Computed values

| Crystal | Symmetry | Case | expt. | Method | Remark | Result |
|---|---|---|---|---|---|---|
| Mn2Fe3Pt2Ni3 | P4mm | - | - | r2SCAN+rVV10 | not the ground state | density of electronic states g(E) within roughly 0.2 eV on either side of the Fermi level 0.732 states/eV per atom; spin polarisation of the electronic states near the Fermi level -57.77 %; maximum local spin moment 4.068 μ_B |
| Cu3Nb2O8 | P-1 | (001) surface, 11.5 Å film | - | r²SCAN | not the ground state | ionisation energy 7.6 eV |
| hafnium orthosilicate | I41/amd | - | HfSiO4 (amorphous): band gap 6.0 eV | DSH | - | calculated width of the largest electronic gap close to E_F 8.619 eV; calculated energy gap between occupied and unoccupied states 8.619 eV |
| ordered AgAlTe0.5Se1.5 | C2 | - | - | HSE06 | - | D_calc 5.028 g/cm3; ⟨d_NN⟩ 2.494 Å; lattice parameter a 12.67 Å; length of lattice vector b 6.054 Å; c-axis length 6.165 Å; lattice parameter β (conventional cell) 117.6 degrees |
| Ta8CuN9 | R3m | distant dopant pair | - | HISS | - | density of electronic states g(E) within roughly 0.4 eV on either side of the Fermi level 0.190 states/eV per atom |
| La4Cu3S4O4 | Fmm2 | neutral copper vacancy defect (Vac_Cu) (site 2 of 2), 30-atom supercell | - | r2SCAN+rVV10 | - | density of electronic states g(E) within roughly 0.4 eV on either side of the Fermi level 0.461 states/eV per atom |
| NbNi2Sn | - | slab model of the (110) surface, approx. thickness 11 Å, Ge instead of the outermost Sn | - | r²SCAN | - | workfunction 4.6 eV |
| Mg2Sc3Ni2 | - | slab model of the (110) surface, film thickness ~11 Å, plane indexed on the ordered lattice, In replacing the outermost Mg atoms | - | HSEsol | - | workfunction 4.0 eV |
| BaPd2Al | R-3m | substitutional lead impurity at the aluminum site (Pb_Al), 1 out of 8 | - | r2SCAN+rVV10 | - | ΔE_sub 0.9 eV |
| Au3Cu2Ge | P4/mmm | (110)-oriented surface, thickness t = 6.6 Å | - | HSE12+SOC | doubtful: it includes the strain energy of another functional's geometry | surface energy γ 0.9 J m⁻² |
| Ti2PS2 | R-3m | substitutional hafnium impurity at the titanium site (Hf_Ti), 1 out of 14 | - | rVV10 | - | ΔE_sub -0.4 eV |
| VW3Cr4 | P4/mmm | - | - | HSE06 | doubtful: it includes the strain energy of another functional's geometry | formation energy per atom 0.5 eV per atom |
| Hf2PdNi3Al2 | P3m1 | (11-20)-oriented surface, thickness t = 10.2 Å | - | r²SCAN | - | workfunction 4.4 eV |
| LaZnSbO | R-3m | neutral zinc vacancy defect (Vac_Zn), vs. pure elements, 32 atoms/cell | - | PBEsol | doubtful | formation energy 0.5 eV |
| KBiSeTe | R3m | (11-20)-oriented surface, thickness t = 8.7 Å | - | HSE06 | - | ⟨d_NN⟩ 2.887 Å; distance between the top and bottom atomic planes of the slab 7.147 Å; shortest interatomic distance 2.667 Å |
| CaScSb | P4/nmm | - | - | r²SCAN | - | lattice parameter a 4.455 Å; c-axis length 8.217 Å |
| Nb2Cu3Al | P63/mmc | (10-10)-oriented surface, thickness t = 4.3 Å | - | r²SCAN | - | surface energy γ 2.2 J m⁻² |
| rock-salt LuS | Fm-3m | - | volume 19.21 Å³/atom (diffraction) | PET-MAD-S 1.6 (machine-learned potential) | - | volume per atom 19 A^3/atom |
| chalcopyrite zinc silicon diarsenide | - | substitutional nickel impurity at the silicon site (Ni_Si), 1 out of 10 | undoped ZnSiAs2 (I-42d): band gap 1.7 eV | HSE06 | - | calculated width of the largest electronic gap close to E_F 1.019 eV; calculated energy gap between occupied and unoccupied states 0.000 eV |
| SrZnBiH | P3m1 | - | - | HSE12 | - | calculated bandgap 1.3 eV |
| Na3PS4 | Pmn21 | - | - | TPSS | - | lowest photon energy hν with α ≥ 10 μm⁻¹ 4.273 eV; reflectivity at 589 nm 11.38 %; n(589 nm) 2.018; k at 589 nm 0.000; n(193 nm) 1.933; k at 193 nm 0.923 |
| CaPd4Al6 | P-6m2 | neutral palladium vacancy defect (Vac_Pd) (9-fold site), vs. pure elements, 33 atoms/cell | - | r²SCAN | - | formation energy 2.6 eV |
| CuO2Br | R-3m | (11-20)-oriented surface, thickness t = 7.9 Å | - | HSE06 | doubtful: it includes the strain energy of another functional's geometry | surface energy γ 0.3 J m⁻² |
| ordered Sr2CuO2Br0.5Cl0.5I | Amm2 | - | - | SevenNet-0 (machine-learned potential) | - | bulk modulus B 20 GPa |